Simulation summary

formula; symmetry; case; measured; functional; remark; highest zone-center phonon frequency [cm-1]
TeMoO6; P4mm; on the lattice of WMoO6; -; PBEsol; without LO-TO splitting; 964
MoPb2; #180; -; -; MACE-MPA-0 (machine-learned potential); without LO-TO splitting; 130
InBAs2; R3m; -; -; LDA; without LO-TO splitting; 630
HfSnSi2O8; #119; -; -; SevenNet-0 (machine-learned potential); without LO-TO splitting; 967
Mg2SSe; R-3m; -; -; PBEsol; without LO-TO splitting; 344
Hf2GeO6; #71; -; -; SevenNet-l3i5 (machine-learned potential); without LO-TO splitting; 660
molybdenum mononitride; #187; on the lattice of NbN; -; AM05; without LO-TO splitting; 447
CuPt-ordered InGaP2; #160; -2% biaxial strain in the (0001) plane; unstrained InGaP2 (alloy, F-43m): highest zone-centre phonon 372 cm⁻¹ (infrared transmission); GFN1-xTB (tight binding); without LO-TO splitting; 354
YAlN2; R3m; -; -; PBE; without LO-TO splitting; 688
anti-ReO3 copper nitride; -; -; Cu3N (cubic anti-ReO3, Pm-3m): highest zone-centre phonon 629.1 cm⁻¹ (film, FTIR reflectivity and transmissivity); AM05; without LO-TO splitting; 676
c-boron phosphide; -; -; highest zone-centre phonon 794 cm⁻¹ (zinc blende, 300 K, Raman scattering); PBE+D3(BJ); without LO-TO splitting; 830
Mg4SnSiO8; #216; +3% biaxial strain in the (001) plane, other dimensions held; -; PBE; without LO-TO splitting; 701